Computed values

Formula  Space group  Case  Functional  Remark  Result  measured
yttrium orthoaluminate perovskite  -  -  MACE-MPA-0 (machine-learned potential)  -  energy of formation -3.46 eV per atom  formation enthalpy -1813.4 kJ/mol (perovskite, 298 K)
orthorhombic Cd2HgSTe2(010)  Imm2  4.5 Å film  LDA  -  ionization potential 5.51 eV  -
monoclinic SnNbVS6  Cm  ultrathin sheet, 1 layer  r²SCAN  doubtful  work function 6.09 eV  -
hexagonal HfZr2NbN4  P-6m2  -  MACE-MPA-0 (machine-learned potential)  -  shear modulus (Hill average) 160.4 GPa; Young's modulus (Hill average) 405.6 GPa; elastic constant C11 514.9 GPa; elastic constant C12 162.0 GPa; elastic constant C13 173.6 GPa; elastic constant C33 534.7 GPa  -
orthorhombic Li2AgAuO2  Fmmm  neutral vacancy on the Au sublattice (VAu), 36-atom cell  GGA-PBEsol  -  mean outward shift of the defect site's first shell of neighbours 0.080 Å; largest shift of a host atom 0.175 Å  -
orthorhombic barium chloride  Pnma  -  PBEsol+D3  -  calculated band gap 5.17 eV  -
MnBi2Te4  -  ultrathin sheet  GGA-PBEsol  -  electron affinity 4.16 eV  -
HgS  P63mc  (10-10) surface, 3.6 Å film  GGA-PBEsol  -  surface energy 0.23 J/m²  -
orthorhombic AuPTeI  Pmc2_1  -  LDA  doubtful: it includes the strain energy of another functional's geometry  energy of formation -0.02 eV per atom  -
Ge5Sn  P2/m  neutral Ge vacancy (site 1 of 5), 24-atom cell, Ge-rich  MACE-MPA-0 (machine-learned potential)  -  defect formation energy 1.19 eV  -
orthorhombic SnSiO4(010)  Cmmm  9.7 Å film  GGA-PBEsol  -  ionization potential 7.02 eV  -
TiO2  P3121  -  GGA-PBE  -  volume 20.1 Å³ per atom  TiO2 (P42/mnm): volume 10.41 Å³/atom (diffraction)
anticotunnite sodium sulphide(001)  -  12.5 Å film  HSE06@PBE  -  calculated smallest direct gap 2.880 eV  -
tetragonal PbAlS2F  P4/mmm  neutral vacancy on the Pb sublattice (VPb), 30-atom cell  GGA-PBEsol  -  calculated widest gap near the Fermi level 0.903 eV; calculated gap between filled and empty levels 0.000 eV  -
hexagonal TaSiC2  P6_3mc  neutral vacancy on the Ta sublattice (VTa), 32-atom cell  LDA  -  density of states within about 0.4 eV of the Fermi level 0.276 states/eV per atom  -
rhombohedral Co2TiSnO6  R3  -  r2SCAN+rVV10  doubtful: it includes the strain energy of another functional's geometry  energy of formation -2.02 eV per atom  -
NbSSe  R3m  -  vdW-DF-cx  doubtful: it includes the strain energy of another functional's geometry  energy of formation -1.06 eV per atom  -
monoclinic MgCdCl2Br2  Cm  ultrathin sheet, 3 layers  r2SCAN+rVV10  -  calculated band gap 4.04 eV  -
cubic Ta (tantalum metal)  Im-3m  (110) surface, 11.6 Å film  LDA (VWN)  doubtful: it includes the strain energy of another functional's geometry  surface energy 2.66 J/m²  Ta (bcc, Im-3m): mean surface energy 2.8 J/m²
orthorhombic Ga3Al3P4Sb2  Pmm2  -  GGA-PBEsol  doubtful  mean electronic relative permittivity 11.41; long-wavelength refractive index (mean over directions) 3.378  -
hexagonal W3MoS8  P-6m2  neutral vacancy on the Mo sublattice (VMo), 48-atom cell  LDA  doubtful: the moment doesn't fit the electron count, so bands are partly filled on this k-mesh  net spin moment of the cell 1.357 μB; largest spin moment on one atom 0.301 μB  -
cubic Mg3ZnO4  Pm-3m  Li-on-Zn substitution (LiZn), 1 in 4  MACE-MPA-0 (machine-learned potential)  -  substitution energy -0.84 eV  -
GaAl2  C2/c  neutral Al vacancy (site 2 of 2), 36-atom cell  LDA  -  density of states within about 0.4 eV of the Fermi level 0.397 states/eV per atom  -
triclinic In4AsPO10  P1  neutral vacancy on the O sublattice (VO) (site 5 of 10), 32-atom cell, from the pure elements  GGA-PBE  -  defect formation energy 2.32 eV  -
hcp Hf  P63/mmc  (10-10) surface, 8.3 Å film  GGA-PBE  -  surface energy 1.85 J/m²  -
gray As  R-3m  (11-20) surface, 13.3 Å film  vdW-DF2  doubtful: the k-points may have missed a band edge, or a crossing of bands  electron affinity 4.89 eV  -
tetragonal Al2PSb  P-4m2  Te-on-Sb substitution (TeSb), 1 in 8  mBJ  -  calculated widest gap near the Fermi level 1.096 eV; calculated gap between filled and empty levels 0.000 eV  -
monoclinic HfZrSe4  P2_1/m  -  PBE+D3(BJ)  -  mean spacing of the layers 6.050 Å  -
hexagonal InAlO3(10-10)  P6_3/mmc  5.6 Å film  r²SCAN  -  surface energy 1.02 J/m²  -
monoclinic Ga2Al2GeO8  Cm  neutral vacancy on the Al sublattice (VAl) (6-fold site), 26-atom cell  GGA-PBE  -  mean outward shift of the defect site's first shell of neighbours 0.203 Å; largest shift of a host atom 0.298 Å  -
MnZnS2  Cm  Mg substituting for Zn, 1 in 8  GGA-PBE  -  substitution energy -1.20 eV  -
tetragonal KLaTi2O6(100)  I-42m  5.5 Å film  LDA  -  electron affinity 2.31 eV  -